According to PET-OMAD-S (machine-learned potential), Hg₃Zn₅S₈ (#6) has an incompressibility of 68 GPa.
At the LDA level, rock-salt AlSb (Fm-3m) shows a density of electronic states g(E) within roughly 0.2 eV on either side of the Fermi level of 0.558 states/eV per atom and an average v_F of 8.904 10⁵ m/s.
According to PBEsol, Si₂GeO₆ (#21) has a V/N of 14.6 Å³/atom.
According to PBE, NaEuZn₂ (#123) (at 1.5 gigapascals) has a volume change of -5.828 %.
According to PBEsol, Mg₂Cd₃S₄Te (#119) has a unit-cell parameter a of 4.206 angstrom, a c lattice constant of 28.80 angstrom, a calculated density of 4.183 g/cm3 and a mean distance to the closest neighbouring atom of 2.515 angstrom.
According to SevenNet-l3i5 (machine-learned potential), Ca₂CuFeO₄ (#123) has a V/N of 12.4 Å³/atom.
According to PET-OMat-S (machine-learned potential), InGaAl₂O₆ (#8) (biaxial ε_∥ = -3%, (010) plane) has an E_strain of 21.03 meV per atom and a mean in-plane stress σ_∥ (positive = tensile) of -10.23 GPa.
According to HSE06@PBE, CSi2O6 (C2) has a calculated E_g (direct) of 8.104 eV.
Experimentally, CdSe (F-43m) has a Young's modulus of 53 GPa (film, on GaSb (211)B substrate, nanoindentation). Experimentally, CdSe (P63mc) has a shear modulus of 15.3 GPa. At the PBEsol level, zinc-blende CdSe (F-43m) shows a G_H of 15.30 GPa, a VRH-averaged elastic modulus E of 41.82 GPa, an elastic constant C11 of 63.93 GPa, an elastic constant C12 of 46.70 GPa and an elastic constant C44 of 22.47 GPa.
According to r²SCAN+rVV10, W2SSeTe2 (P3m1) (at 0.5 GPa) (remark: doubtful) has an effective mass of electrons of 0.49 mₑ.
As measured, AgAlO2 (P63/mmc) at ambient pressure has a volume of 11.09 Å³/atom (diffraction). According to LDA, silver aluminium oxide (#107) (at 8 gigapascals) has a V/N of 12.3 Å³/atom.
When Pd2Si (P-62m) is measured, the formation enthalpy is -240 kJ/mol, or -0.828 eV/atom (298 K). According to LAK, dipalladium silicide (#225) has a formation enthalpy of -0.50 eV atom⁻¹.
According to r2SCAN, FePtPdNi (#47) has a net magnetic moment μ of 1.26 Bohr magnetons per atom.
As measured, Pd (Fm-3m) has a shear modulus of 50 GPa (fcc, 293 K), a Young's modulus of 121 GPa (isotropic mean value), a C11 of 227.1 GPa (cubic, single crystal), a C12 of 173 GPa (fcc) and a C44 of 71.6 GPa (fcc). According to GFN1-xTB (tight binding), palladium (#225) has a G_H of 12.65 GPa, a VRH-averaged elastic modulus E of 36.92 GPa, an elastic constant C11 of 154.9 GPa, an elastic constant C12 of 147.1 GPa and an elastic constant C44 of 26.31 GPa.
Experiment gives Co (Im-3m) an ordered moment of 1.7 μB (film, for Co). According to PBEsol, bcc cobalt metal has a density of electronic states g(E) within roughly 0.2 eV on either side of the Fermi level of 1.494 states/eV per atom, an average v_F of 3.208 10⁵ m/s, a spin polarisation of the electronic states near the Fermi level of -79.98 % and a largest local spin magnetic moment μ_spin of 1.788 μB.
At the CHGNet 0.3.0 (machine-learned potential) level, HfZrN₂ (#12) shows a V/N of 11.9 Å³/atom.